Simulation summary

hybrid DFT (HSE06) predicts that RbZnScTe3 [Cmcm] has a computed band gap of 1.72 eV.

GW (G₀W₀@r²SCAN) gives Ga2SnTe [I-42d] (start: r²SCAN) a computed band gap of 0.52 eV.

Measurements on LaOBr (P4/nmm) find a band gap of 5.35 eV (powder, diffuse reflectance). rev-vdW-DF2 gives lanthanum oxybromide [P4/nmm] a computed band gap of 3.62 eV.

hybrid DFT (HSE06) gives Ho2Hf2O7 [Fd-3m] (remark: 4f levels left out) a computed band gap of 4.56 eV.

DFT (r2SCAN) predicts that W3Al [Pm-3n] has a computed band gap of 0.00 eV.

r²SCAN+rVV10 gives SbAs3Se6 [P21/m] a computed band gap of 0.63 eV.

DD-r²SCANH predicts that calcite-type aluminum orthoborate [R-3c] has a computed band gap of 10.12 eV.

hybrid DFT (HSE06) predicts that CdZnGe2As4 [I-4] has a computed band gap of 0.71 eV.

DD-RSH-CAM with spin-orbit coupling predicts that spinel Y2MgTe4 has a computed band gap of 1.31 eV.

DFT (r2SCAN) gives ordered CdSn0.5Ge0.5N2 [Pmn21] a computed band gap of 0.20 eV.

hybrid DFT (HSE06) predicts that Ca2FeTaO6 [P21/m] has a computed band gap of 3.44 eV.

hybrid DFT (HSE06) gives HoAsO4 [I41/amd] (remark: 4f levels left out) a computed band gap of 6.07 eV.

hybrid DFT (HSE06) gives CaHgO2 [R-3m] a computed band gap of 3.84 eV.

hybrid DFT (HSE06) predicts that ZnSnSbP [Cc] has a computed band gap of 0.92 eV.

DD-r²SCANH gives potassium pyrophosphate [P63/mmc] a computed band gap of 8.22 eV.

r²SCANh predicts that Zn2SiS4 [I-42m] has a computed band gap of 4.11 eV.

DFT (r2SCAN) gives SrZnH4 [I41/a] a computed band gap of 2.96 eV.

As measured, AgScO2 (R-3m) has an optical gap of 3.8 eV (powder, diffuse reflectance). an optimally tuned hybrid with spin-orbit coupling predicts that delafossite AgScO2 [R-3m] has a computed band gap of 4.31 eV.

hybrid DFT (HSE06) gives ordered Sn0.75Ge0.25O2 [P3221] a computed band gap of 3.76 eV.

hybrid DFT (HSE06) predicts that LaP2 [Cc] has a computed band gap of 1.02 eV.

DFT (r2SCAN) predicts that Hf3AlC [Cmcm] has a computed band gap of 0.00 eV.

an optimally tuned hybrid with spin-orbit coupling gives tetragonal barium peroxide a computed band gap of 5.24 eV.

GW (G₀W₀@r²SCAN) predicts that NaMgAs [P4/nmm] (start: r²SCAN) has a computed band gap of 2.30 eV.

HSE06 with spin-orbit coupling predicts that K2Ga(CO3)(PO4) [P21/m] has a computed band gap of 6.00 eV.

hybrid DFT (HSE06) predicts that PrBO3 [Pnma] (remark: 4f levels left out) has a computed band gap of 6.34 eV.

In experiments on Ag3PS4 (Pmn21), the band gap is 2.43 eV (powder, diffuse reflectance). DD-r²SCANH with spin-orbit coupling gives silver thiophosphate [Pmn21] a computed band gap of 2.55 eV.

DFT (r2SCAN) gives Cr2SiB2 [Cmmm] a computed band gap of 0.00 eV.

Measurements on BaZrO3 (Pm-3m) find a band gap of 5.3 eV (cubic perovskite). r²SCAN+rVV10 predicts that cubic barium zirconate has a computed band gap of 3.74 eV.

r²SCAN+U gives KTl2MoF6 [Fm-3m] a computed band gap of 2.39 eV.

hybrid DFT (HSE06) gives K2AgVSe4 [Fddd] a computed band gap of 1.94 eV.

DD-r²SCANH with spin-orbit coupling predicts that LaCuTe2 [P3m1] has a computed band gap of 1.28 eV.

DFT (r2SCAN) gives Zr9Co7In14 [Fm-3m] a computed band gap of 0.00 eV.